Calculated properties

lithium gallium sulfide (I-42d, tetragonal) was studied in HSE06@PBE, where its theoretical smallest valence-to-conduction band gap at the same k-point equals 3.843 eV. Measurements on LiGaS2 (Pna21) find an optical gap of 4.02 eV (at 80 K, from a Tauc plot of absorption, on a single crystal).
Within DFT-PBE, zinc-blende AlAs (F-43m) is found to have a theoretical band-gap energy of 1.5 eV. Measurements on AlAs (F-43m) find a band gap of 2.15 eV (300 K).
Within DFT-PBEsol, a neutral O vacancy (next to 2 Zr) in HfZrO4 (P-4m2) (24-atom cell, from the pure elements) is found to have an E_form of 6.1 eV.
Within DFT-PBEsol, Cs2MnS2 (Ibam, orthorhombic) is found to have a unit-cell edge length a of 7.224 Å, a lattice parameter b of 13.73 Å and a c-axis lattice parameter of 6.390 Å. As measured, it has a = 7.589, b = 13.781, c = 6.414 Å (diffraction, on the paper's own axes).
A neutral S vacancy (site 3 of 4) in NbW3S8 (P-6m2) (36-atom cell) was studied in PBE+D3(BJ), where its mean radial displacement of the defect's first coordination shell (positive outward) equals -0.024 Å and its largest displacement of a host atom equals 0.032 Å.
HfSn3Si2Ge2O16 (Pmm2, orthorhombic) was studied in MACE-MPA-0 (machine-learned potential), where its bulk modulus B_0 equals 209 GPa.
Within optB88-vdW, a nanosheet of NbMoS4 (Cm, monoclinic) (1 layer) is found to have a density of states within about 0.2 eV of the Fermi energy of 0.471 states/eV per atom.
Mg2ZnO3 (P3m1, trigonal) was studied in DFT-r2SCAN, where its unit-cell edge length a equals 3.268 Å and its c-axis lattice parameter equals 15.31 Å.